* NiSiO3 (nickel metasilicate) (space group C2/c, #15), (001) surface plane, slab thickness = 4.9 Å: DFT (PBEsol) net spin moment 0.40 Bohr magnetons per atom
* ordered In0.5Ga0.5P (space group Pmc2_1, #26), (110) surface plane, slab thickness = 10.3 Å: BLYP+D3(BJ) (remark: doubtful: it includes the strain energy of another functional's geometry) specific surface energy 0.92 J/m2
* FeNi6 (space group R-3): EAM (force field) atomic volume 10.7 Å3/atom
* GeO2 (germanium oxide) (space group C2/c, #15): r2SCAN meta-GGA atomic volume 13.2 Å3/atom; vs observed: GeO2 (P42/mnm): volume = 9.22 Å³/atom (diffraction)
* Pd7SnP2 (space group Fmmm), (110) surface, 4.0 Å film: HSE06 hybrid DFT (remark: doubtful) DOS near E_F (about ±0.2 eV) 0.371 states/eV per atom
* Ti6Co5Ir (space group Immm): r2SCAN meta-GGA calculated bandgap 0.00 eV
* AlBiS2 (space group P2/c), (110) surface, 9.6 Å film: rev-vdW-DF2 E_vac − E_VBM 5.43 eV
* Ta2Pt9Al (space group P4/mmm, #123), neutral vacant tantalum site (Va_{Ta}), 24-atom simulation cell, with respect to the elemental phases: r2SCAN meta-GGA formation energy E_f 1.67 eV
* ScAgV2O7 (space group C2, #5), molybdenum on the vanadium site (Mo_{V}), 1/6 substitution: HSE06 hybrid DFT calculated largest gap near E_F 1.896 eV, calculated HOMO-LUMO energy gap ΔE_HL 1.556 eV, net spin magnetic moment per cell 1 Bohr magnetons, maximum local spin moment 0.489 Bohr magnetons
* hexagonal gallium sesquisulfide (space group P6_1, #169): r2SCAN meta-GGA enthalpy of formation -0.84 eV per atom; vs observed: Ga2S3 (Cc): formation enthalpy = -122.8 kcal/mol, or -1.065 eV/atom (298 K)
* Mn2Ni4Zn3 (space group C2/m, #12): HISS net spin moment 1.09 Bohr magnetons per atom
* Mg6AgAl (space group I4/mmm, #139): HSEsol calculated bandgap 0.00 eV